## Cd3Pt(H2PO3)8·4H2O (space group P1)
r2SCAN+rVV10 results
ρ: 3.23 g/cm^3
energy relative to competing phases: 109 meV/atom
energy of cohesion: 4.12 eV/atom

## Ba₃Al₂N₄ (space group Pnna, no. 52), (001) surface
r²SCAN results
surface energy γ: 0.7 J/m^2

## Zr4Ir2N (space group Fd-3m), (211) surface
r²SCAN results
surface energy γ: 2.1 J/m^2

## Sc4Bi3Se (space group Cmmm)
r2SCAN+rVV10 results
formation energy from the elements: -1.1 eV/atom

## Sc₇Sb₂Te₂ (space group Imm2, no. 44)
r²SCAN results
maximum on-site magnetic moment: 0.43 Bohr magnetons
μ0M: 0.00 T
spin polarization ratio at the Fermi energy (absolute value): 0.00 %
magnetic energy difference ΔE = E_other − EFM (lowest-energy other order): -29 meV per magnetic atom

## RuGe₄ (space group I4/mcm, no. 140)
r²SCAN results
atomic volume: 18 Å³/atom

## ZnIn₂Te₄ (space group I-4, no. 82), (100) surface
r²SCAN results
surface energy γ: 0.4 J/m^2

## TiSe₃ (space group P2₁/m, no. 11)
r2SCAN+rVV10 results
sliding energy barrier: 2.18 meV/Å²
energy barrier for interlayer sliding at the more resistant gap if two exist: 2.18 meV/Å²

## LiBeBO3 (space group P-1)
r²SCAN results
r2SCAN electronic dielectric constant: 2.63

## spinel CdGa2O4 (space group Fd-3m)
HSE results
computed E_gap: 3.4 eV
experimental value: band gap = 3.5 eV (powder, diffuse reflectance)

## K₃NbTe₄ (space group Pnma, no. 62)
HSE results
computed E_gap: 1.8 eV

## La₄SbTe₃ (space group I4/mmm, no. 139), (100) surface
r²SCAN results
remark: on (100), next to La
r2SCAN H₂* dissociation barrier: 1.18 eV
r²SCAN barrier height Eb for dissociative chemisorption of gaseous H₂: 1.03 eV
final-state energy for H₂ dissociation onto adjacent sites (r2SCAN): 0.54 eV
r2SCAN transition-state energy for H₂ dissociation: 1.03 eV

## ScSnH (space group Cmcm, no. 63)
r²SCAN results
net magnetization: 0.0 Bohr magnetons per atom

## Sr₂NiRh (space group R3m, no. 160), (0001) surface
r²SCAN results
surface energy γ: 0.2 J/m^2

## Tl4CdI6 (space group P4/mnc), neutral I vacancy, I-rich
r2SCAN+rVV10 results
defect formation enthalpy ΔHf: 2.5 eV

## ordered In₀.₅Ga₁.₅O₃ (space group Cm, no. 8)
HSE results
net magnetization: 0.0 Bohr magnetons per atom

## InGaTe₃ (space group Cc, no. 9), (010) surface, slab: large
the study of adsorption in HSE06+D4 (starting from r2SCAN's structures) results
E_ads of CO (HSE06+D4): -0.43 eV

## BaAu5 (space group P6/mmm)
RPBE results
RPBE adsorption energy of H: -0.039 eV
energy of adsorption of CO (GGA-RPBE): -0.36 eV
RPBE ΔΔE_ads (H − CO): 0.32 eV

## ZnGa₂S₄ (space group P-42m, no. 111)
r²SCAN results
formation energy from the elements: -0.9 eV/atom

## Mo₂₆Au (space group Im-3m, no. 229), spin-paired calculation
r²SCAN results
ρ: 10.53 g/cm^3
energy of cohesion: 5.49 eV/atom
D(EF): 0.70 per eV per atom

## LaMgAg (space group P-62m, no. 189)
r²SCAN results
atomic volume: 26 Å³/atom

## Tl₄SiS₄ (space group Cc, no. 9)
r2SCAN+rVV10 results
ρ: 6.67 g/cm^3
energy relative to competing phases: -26 meV/atom
energy of cohesion: 3.57 eV/atom
experimental value: Tl4SiS4 (monoclinic): density = 6.59 g/cm³ (calculated from lattice parameters, X-ray)

## C15 CaPt₂ (space group Fd-3m, no. 227), (100) surface
r²SCAN results
surface energy γ: 1.4 J/m^2

## Co₄Zn₂GaGe (space group R-3m, no. 166), (11-20) surface
r²SCAN results
DFT-r2SCAN adsorption energy of atomic hydrogen: -0.62 eV
DFT-r2SCAN adsorption energy of atomic nitrogen: -0.23 eV
hydrogen adsorption energy minus nitrogen adsorption energy with the r2SCAN meta-GGA functional: -0.39 eV